Simulation summary

Within the study of a defect in DD-RSH-CAM (with r2SCAN+rVV10's lattice and size correction), a carbon substitutional on nitrogen in MoO<sub>2</sub>(NO<sub>3</sub>)<sub>2</sub> (space group P2<sub>1</sub>/c) is found to have a donor level below the CBM (DD-RSH-CAM) of 5.59 eV, a DD-RSH-CAM acceptor ionisation energy of the defect, measured from the valence band edge of 4.22 eV and a DD-RSH-CAM depth of the defect's deepest level from the nearer band edge of 2.84 eV.
Within the study of a defect in HSE06 (with r2SCAN+rVV10's lattice and size correction), a polonium substitutional on bismuth in smirnite (Bi<sub>2</sub>O<sub>2</sub>(TeO<sub>3</sub>)) is found to have an acceptor transition level of the defect above the valence band maximum (HSE06) of 2.68 eV, a HSE06 energy separation between the deepest defect level and the nearest band edge of 0.61 eV and an E<sub>C</sub> − E<sub>D</sub> of the dopant (HSE06) of 0.61 eV.
Within r²SCAN, NiNbO<sub>4</sub> (space group C2/m) is found to have an average volume per atom of 12.0 Å³ per atom.
Within r²SCAN, Mn2Fe(CN)6 (space group P-31m) is found to have a maximum local magnetic moment of 4.22 μB, a saturation magnetic polarisation J<sub>s</sub> of 0.00 T and an energy of the lowest non-ferromagnetic order relative to the ferromagnetic state of -9 meV per magnetic atom.
Within HSE06+D3, GaPSe<sub>2</sub>S<sub>2</sub> (space group C2) is found to have a formation energy of -0.42 eV/atom.
Within r²SCAN, LaAl<sub>4</sub> (space group I4/mmm) is found to have an average volume per atom of 21.2 Å³ per atom.
Within HSE, BaLaAgSe<sub>3</sub> (space group Cmcm) is found to have a calculated band gap of 2.26 eV.
Within r²SCAN, Zr<sub>7</sub>TcO<sub>16</sub> (space group P1) is found to have a maximum local magnetic moment of 1.70 μB, a saturation magnetic polarisation J<sub>s</sub> of 0.00 T and an energy of the lowest non-ferromagnetic order relative to the ferromagnetic state of -2 meV per magnetic atom.
The (001) facet of Zn<sub>2</sub>Sn<sub>2</sub>AsP<sub>3</sub> (space group C2) was studied in r²SCAN, where its surface energy σ equals 0.76 J/m².
The hydrogen interstitial in Co<sub>4</sub>Pt (space group I4/m) was studied in r²SCAN (remark: in a cell of 15 atoms), where its single-atom hydrogen binding energy in the host equals -0.43 eV and its volume occupied by a single inserted H atom equals 1.9 Å³.
The (100) facet of Cu<sub>2</sub>CdGeTe<sub>2</sub>S<sub>2</sub> (space group C2) was studied in HSE06, as a correction to r2SCAN+rVV10, where its IP_HSE06 equals 5.07 eV and its HSE06 electron affinity of the most stable surface equals 3.98 eV.
RbPd<sub>4</sub>As<sub>2</sub> (space group Cmmm) was studied in r²SCAN, where its net magnetic moment μ equals 0.00 Bohr magnetons per atom.
A fluorine substitutional on oxygen in KHoO<sub>2</sub> (space group R-3m) was studied in a hydrogen-like model (on r2SCAN's band mass) (remark: a hydrogen-like estimate; 4f levels left out), where its HSE06 energy separation between the deepest defect level and the nearest band edge equals 0.05 eV and its E<sub>C</sub> − E<sub>D</sub> of the dopant (HSE06) equals 0.05 eV.
Within r²SCAN, TmRuZn (space group Pnma) is found to have a K<sub>0</sub> of 118 GPa.
The (103) facet of LaPt<sub>2</sub>Ge<sub>2</sub> (space group P4/nmm) was studied in r2SCAN+rVV10, where its surface energy σ equals 1.38 J/m².
YCu<sub>11</sub>Al (space group C2/m) was studied in r²SCAN, where its mass density equals 7.93 g/cm^3, its energy above the convex hull of competing phases equals 20 meV atom⁻¹, its cohesive energy per atom equals 4.02 eV/atom and its Fermi-level density of states equals 0.36 per eV per atom.
Within r2SCAN+rVV10, Cs<sub>2</sub>SnAs<sub>2</sub> (space group Ibam) is found to have an average volume per atom of 39.3 Å³ per atom. Experimentally, it has a volume of 39.40 Å³/atom (diffraction).
orthorhombic GdScO<sub>3</sub> was studied in r²SCAN, where its elongation of the Wulff polyhedron equals 1.066, its degree of flatness of the equilibrium particle shape equals 1.03, its average surface energy of the equilibrium crystal shape equals 1.37 J/m² and its E<sub>form</sub> (5 nm NP) equals -3.659 eV/atom.
K<sub>3</sub>V<sub>3</sub>O<sub>8</sub> (space group P-3m1) was studied in r2SCAN+rVV10, by a search for non-collinear orders, where its M<sub>tot</sub> (noncollinear) equals 0.00 μB per formula unit.
Sr<sub>4</sub>Ni<sub>3</sub>O<sub>9</sub> (space group P321) was studied in r²SCAN (remark: the magnetic order is undecided), where its net magnetic moment μ equals 0.04 Bohr magnetons per atom.
La8NiZn7C8 (space group Cm) was studied in r²SCAN, where its net magnetic moment μ equals 0.00 Bohr magnetons per atom.
inverse Heusler Fe<sub>2</sub>CoAl was studied in r²SCAN, where its mass density equals 7.06 g/cm^3, its energy above the convex hull of competing phases equals 70 meV atom⁻¹, its cohesive energy per atom equals 4.63 eV/atom and its Fermi-level density of states equals 0.80 per eV per atom.
The (010) facet of Na<sub>2</sub>BaSi<sub>4</sub> (space group Ima2) was studied in r²SCAN, where its ionization energy equals 2.98 eV.
Within r²SCAN, ScZr<sub>2</sub>NbC<sub>4</sub> (space group R-3m) is found to have a mass density of 6.12 g/cm^3, an energy above the convex hull of competing phases of 71 meV atom⁻¹, a cohesive energy per atom of 7.34 eV/atom and a Fermi-level density of states of 0.16 per eV per atom.
Within r²SCAN, Y6ZnGe2S14 (space group P3) is found to have a mass density of 4.07 g/cm^3, an energy above the convex hull of competing phases of 11 meV atom⁻¹ and a cohesive energy per atom of 5.02 eV/atom.
Within PET-OMATPES scaled to r2SCAN, in a cluster expansion on structures that the potential relaxed and DFT didn't, CoPt3 (space group Pm-3m) is found to have a disordering temperature T<sub>dis</sub> (DFT-scaled MLIP-CE) of 1150 K, a DFT-scaled temperature for complete loss of chemical long-range order from an MLIP cluster expansion (CE) of 1170 K, a degree of antisite disorder at T = 1000 K from an ML-potential cluster expansion rescaled to DFT of 12.3 % and an energy of ordering from an MLFF-trained cluster expansion scaled to density functional theory of 52 meV atom⁻¹.
Within r²SCAN, the (10-1) facet of Ti<sub>3</sub>W (space group P2<sub>1</sub>/m) is found to have a vacuum work function of 3.63 eV.
Within HSEsol, GaGeSe (space group R-3m) is found to have a formation energy of -0.45 eV/atom.
Ag<sub>3</sub>PSe<sub>4</sub> (space group Pmn2<sub>1</sub>) was studied in r2SCANh, where its average volume per atom equals 24.5 Å³ per atom.
La<sub>3</sub>Co<sub>2</sub>Ga<sub>3</sub> (space group Cmcm) was studied in r²SCAN, where its maximum local magnetic moment equals 1.57 μB, its saturation magnetic polarisation J<sub>s</sub> equals 0.00 T, its unsigned degree of spin polarisation at E<sub>F</sub> equals 0.00 % and its energy of the lowest non-ferromagnetic order relative to the ferromagnetic state equals -11 meV per magnetic atom.
Within r²SCAN, Fe<sub>2</sub>Pt (space group I4/mmm) is found to have a maximum local magnetic moment of 3.20 μB, a saturation magnetic polarisation J<sub>s</sub> of 0.00 T, an unsigned degree of spin polarisation at E<sub>F</sub> of 0.00 % and an energy of the lowest non-ferromagnetic order relative to the ferromagnetic state of -16 meV per magnetic atom.
CaHoGaO<sub>4</sub> (space group Pnma) was studied in HSE (remark: 4f levels left out), where its calculated band gap equals 5.31 eV.